DFT results

cubic perovskite SRO, P = 10 GPa | DFT (PBEsol) | volume 11.4 Å³ per atom [experiment: SrRuO3 (Pnma) at ambient pressure: volume = 12.08 Å³/atom (diffraction)]
NbW₃Se₈ [P-6m2], (0001) in-plane biaxial strain of +1% | r2SCAN+rVV10 | volume 21.4 Å³ per atom
TiSiO₄ (titanium orthosilicate) [P6₃mc], (0001) in-plane biaxial strain of +1% | MACE-MPA-0+D3(BJ) (machine-learned potential) | volume 20.9 Å³ per atom
awaruite (FeNi₃) | DFT (PBEsol) | volume 10.6 Å³ per atom [experiment: volume = 11.14 Å³/atom (diffraction)]